DFT results

According to HSE06 hybrid DFT, Li2Hg2O2(O2) (P-1) has a theoretical band gap of 2.0 eV. According to HSE06 hybrid DFT, the nickel manganese oxide Ni7Mn8O24 (P-3) has a largest atomic moment of 2.57 μB, a magnetisation of 0.25 T and a lead of parallel spins over the best other order of -68 meV per magnetic atom. According to r2SCAN+rVV10, the bismuth iridium telluride Bi2IrTe5 (C2/m) has a net moment of 0.0 μB/atom. At the HSE06 hybrid DFT level, the bismuth niobium oxide BiNbO4 (P2_1) shows a theoretical band gap of 4.0 eV. Experiment gives BiNbO4 (phase not stated) a band gap of 2.6 eV. According to HSE06 hybrid DFT, the actinium sulfide AcS2 (P2_1/c) has a theoretical least direct gap of 2.30 eV. At the r2SCAN meta-GGA level, the (213) face of silver bismuth fluoride AgBiF4 (I4_1/amd) shows a surface energy of 0.4 J/m2. At the r2SCAN+rVV10 level, the erbium titanium sulfide Er2TiS5 (P2_1/m) (remark: 4f moments left out) shows a net moment of 0.0 μB/atom. According to r2SCAN+rVV10, the zinc tin oxide Zn3SnO5 (Pmma) has an energy of formation of -1.7 eV/atom. At the r2SCAN meta-GGA level, the iridium oxide Ir3O5 (Pmma) (remark: the magnetic order is undecided) shows a largest atomic moment of 0.15 μB, a magnetisation of 0.01 T, a size of the spin polarisation at Fermi level of 5 % and a lead of parallel spins over the best other order of 0.0 meV per magnetic atom. According to r2SCAN meta-GGA, the hafnium aluminum carbide HfAlC (Pmma) has an energy of formation of -0.7 eV/atom. According to r2SCAN+U+rVV10, the bismuth cobalt oxide Bi2Co2O5 (I4/mmm) has a theoretical band gap of 1.8 eV. According to r2SCAN meta-GGA, intermetallic SrTa3Au (Pmma) has a volume of 23 Å³/atom. At the r2SCANh level, In2S3 (I41/amd) shows a theoretical band gap with spin-orbit coupling of 2.01 eV, a density of 4.53 g/cm³ and an energy above competing phases of -43 meV/atom. In experiments on In2S3 (I41/amd), the band gap is 2.1 eV and the density is 4.63 g/cm³ (β, 300 K). At the r2SCAN meta-GGA level, the indium tantalum oxide In2TaO5 (I4/m) shows a density of 7.05 g/cm³, an energy above competing phases of 117 meV/atom and a cohesive energy of 5.61 eV/atom. According to r2SCAN meta-GGA, the copper silicide Cu8Si (Fm-3m) has a shear modulus of 56 GPa and a Young's modulus of 150 GPa. At the G0W0 from HSE06 level, HgNiTi2O6 (R-3) (start: HSE06) shows a band gap by G0W0 from HSE06 of 3.93 eV, a least direct gap within one spin by G0W0 from HSE06 of 4.12 eV, a splitting of the conduction edge between the spins by G0W0 from HSE06 of 0.00 eV and a splitting of the valence edge between the spins by G0W0 from HSE06 of 0.05 eV. According to r2SCAN meta-GGA, the titanium germanide Ti6Ge (P-6m2) has a largest atomic moment of 0.61 μB, a magnetisation of 0.00 T and a size of the spin polarisation at Fermi level of 0.00 %. At the r2SCAN meta-GGA level, intermetallic ReFeNi2 (C2/m) shows a volume of 12 Å³/atom. According to r2SCAN meta-GGA, the yttrium copper zinc arsenide YCuZnAs2 (P3m1) has a volume of 19 Å³/atom. At the r2SCAN+U+rVV10 level, the (011) face of copper zinc vanadium oxide CuZnVO4 (I2_12_12_1) shows an ionization energy of 5.4 eV. According to r2SCAN+rVV10, Zn2OTe (I-42d) has an energy of formation of -0.9 eV/atom. At the r2SCAN meta-GGA level, the (110) surface of CoPd5Si2 (P-1) shows a work function of 5.0 eV. At the r2SCAN+rVV10 level, ErH2(BH4) (P21/m) (remark: 4f moments left out) shows a net moment of 0.0 μB/atom. At the r2SCAN+rVV10 level, HoCCl6 (P-1) (remark: 4f moments left out) shows a net moment of 0.0 μB/atom. According to r2SCAN+U, LiFeGa2Mo2O8 (Cm) has a volume of 11 Å³/atom. At the r2SCAN meta-GGA level, the barium platinum oxide BaPt2O5 (C2/c) shows a density of 8.18 g/cm³, an energy above competing phases of 20 meV/atom and a cohesive energy of 4.75 eV/atom. According to r2SCAN+DMFT on the frontier bands at 600 K, paramagnetic, the sodium titanium selenide NaTiSe2 (R-3m) (bands: r2scan, kelvin: 600) has a paramagnet's gap by DMFT on the frontier bands of 0.0 eV and a paramagnet's lasting local moment along one axis by DMFT on the frontier bands of 0.7 μB. According to PBEsol+DMFT at 600 K, Rh3V2O10 (P21/c) has a magnetic ions' share of the states at the poorer edge of the gap by DMFT, taken as 0 if there is no gap or a wide band sets it of 0.00 %. According to r2SCAN meta-GGA, the (11-1) Au2TaSbO6 surface (C2/m) has a surface energy of 0.9 J/m2. At the r2SCAN meta-GGA level, the strontium indium aluminum oxide SrInAlO4 (P2_1/m) shows a volume of 15 Å³/atom. At the r2SCAN+rVV10 level, PbAuInO5 (Ccce) shows a volume of 12 Å³/atom. According to HSE06 hybrid DFT, the cesium copper hafnium sulfide CsCuHfS3 (P2_1/m) has a theoretical band gap of 1.5 eV. When CsCuHfS3 (Cmcm) is measured, the band gap is 1.7 eV (powder, diffuse reflectance).